O2RbSb [C2/c]; GGA-PBEsol (remark: without LO-TO splitting); highest Γ-point phonon frequency 604 cm-1
β-InSe, +1% [11-20] uniaxial strain, lateral dimensions fixed; PET-OMAD-S+D3(BJ) (machine-learned potential) (remark: without LO-TO splitting); highest Γ-point phonon frequency 227 cm-1 [observed: unstrained InSe (P63/mmc): highest zone-centre phonon 227 cm⁻¹ (micro-Raman at room temperature)]
AsB2N [P-4m2], pressurized to 7.5 GPa; GGA-PBEsol (remark: without LO-TO splitting); highest Γ-point phonon frequency 858 cm-1
Pt5Zn3 [R-3m]; PET-MAD-S 1.6 (machine-learned potential) (remark: without LO-TO splitting); highest Γ-point phonon frequency 216 cm-1
K2CrOCl5 [Cm]; GGA-PBEsol (remark: without LO-TO splitting); highest Γ-point phonon frequency 993 cm-1
AsGa6Sb5 [Pmm2]; r²SCAN (remark: without LO-TO splitting); highest Γ-point phonon frequency 246 cm-1
HfS6TiZr [Cm], uniaxial strain ∥ [010]: -2.4%; PET-OMAD-S+D3(BJ) (machine-learned potential) (remark: without LO-TO splitting); highest Γ-point phonon frequency 359 cm-1
Cl2I4K2Ti [C2/m], at the lattice parameters of K2HfCl2I4; GGA-PBEsol (remark: without LO-TO splitting); highest Γ-point phonon frequency 358 cm-1
Cd4S2SeTe [R3m]; GGA-PBEsol (remark: without LO-TO splitting); highest Γ-point phonon frequency 285 cm-1
chalcopyrite CuInSe2 [I-42d], -0.8% uniaxial strain along [110]; r²SCAN (remark: without LO-TO splitting); highest Γ-point phonon frequency 212 cm-1 [observed: unstrained CuInSe2 (I-42d): highest zone-centre phonon 212 cm⁻¹ (unpolarised far-infrared reflectivity)]
B2Y [I4/mmm], at the lattice parameters of YC2; PET-OMAD-S (machine-learned potential) (remark: without LO-TO splitting); highest Γ-point phonon frequency 1212 cm-1
AlCdPSe [R3m]; r²SCAN (remark: without LO-TO splitting); highest Γ-point phonon frequency 403 cm-1
Cd2Se3Sn2Te [Pm]; r²SCAN (remark: without LO-TO splitting); highest Γ-point phonon frequency 155 cm-1
MnNi10Pd [C2/m]; r²SCAN (remark: without LO-TO splitting); highest Γ-point phonon frequency 291 cm-1
Ba2AgCuAs2 [P-6m2]; r²SCAN (remark: without LO-TO splitting); highest Γ-point phonon frequency 184 cm-1
AgLa2 [P4/mmm]; MACE-MPA-0 (machine-learned potential) (remark: without LO-TO splitting); highest Γ-point phonon frequency 91 cm-1
rhombohedral Ca3O5Si, +1% [0001] uniaxial strain, lateral dimensions fixed; r²SCAN (remark: without LO-TO splitting); highest Γ-point phonon frequency 961 cm-1
AlAs2B4P3 [R3m], pressurized to 3 GPa; SG4 (remark: without LO-TO splitting); highest Γ-point phonon frequency 780 cm-1
KNaGa2Si2 [P4mm]; PET-OMat-S (machine-learned potential) (remark: without LO-TO splitting); highest Γ-point phonon frequency 260 cm-1
MgGeN2 [I-42d], at 9 GPa; r²SCAN (remark: without LO-TO splitting); highest Γ-point phonon frequency 797 cm-1
Cd2SSe2Zn [P3m1]; PET-MAD-S 1.6 (machine-learned potential) (remark: without LO-TO splitting); highest Γ-point phonon frequency 232 cm-1
BaF6Ni [R-3m], uniaxial strain ∥ [1-100]: +1%; GGA-PBEsol (remark: without LO-TO splitting); highest Γ-point phonon frequency 616 cm-1
ordered Mg0.2Cd0.8Te [I-4]; GGA-PBEsol (remark: without LO-TO splitting); highest Γ-point phonon frequency 241 cm-1
BFe [Cmcm], shear strain of +6.75% between the [100] and [001] directions; CHGNet 0.3.0 (machine-learned potential) (remark: without LO-TO splitting); highest Γ-point phonon frequency 590 cm-1